How well do first-principles methods describe Tl2Mo9S11 (R-3)?

Volume: calculated: r2SCAN 20.56 Å³/atom | experiment: 20.09 Å³/atom (diffraction)